{"compound": "CoCuAl3", "space_group": "I4mm", "system": "-2% biaxial strain in the (001) plane", "method": "PBE", "average volume per atom [Å^3/atom]": 13}
{"compound": "hexagonal Ru4HgPb", "space_group": "P-6m2", "method": "SCAN", "density of electronic states g(E) within roughly 0.2 eV on either side of the Fermi level [states/eV per atom]": 0.863, "spin polarization around the Fermi energy [%]": -16.27, "largest local spin magnetic moment μ_spin [μB]": 1.505}
{"compound": "Cd3MgSe2Te2", "space_group": "P3m1", "method": "PBE", "E_f [eV/atom]": -0.6}
{"compound": "monoclinic Sn3Si5", "space_group": "Pm", "method": "LAK", "remark": "doubtful: it includes the strain energy of another functional's geometry", "E_f [eV/atom]": 0.2}
{"compound": "rhombohedral Fe5Co3Pt2", "space_group": "R-3m", "method": "PBE", "average volume per atom [Å^3/atom]": 13}
{"compound": "rutile-type VF2", "system": "(001) in-plane biaxial strain of +0.5%", "method": "MACE-MPA-0 (machine-learned potential)", "average volume per atom [Å^3/atom]": 13, "experiment": "unstrained VF2 (P42/mnm): volume 12.44 Å³/atom (diffraction)"}
{"compound": "tetragonal PbHfO2S", "space_group": "P4/mmm", "system": "pressurized to 9 GPa", "method": "LDA", "a [Å]": 3.989, "c [Å]": 4.901, "density ρ [g/cm^3]": 9.575, "average nearest-neighbor distance ⟨dNN⟩ [Å]": 2.251, "minimum first-shell distance around Pb [Å]": 2.821, "distance from lead to the furthest atom in its first coordination sphere [Å]": 3.160}
{"compound": "hexagonal HfWN2", "space_group": "P-6m2", "system": "uniaxially strained by +3% along [1-100]", "method": "r2SCAN", "average volume per atom [Å^3/atom]": 11}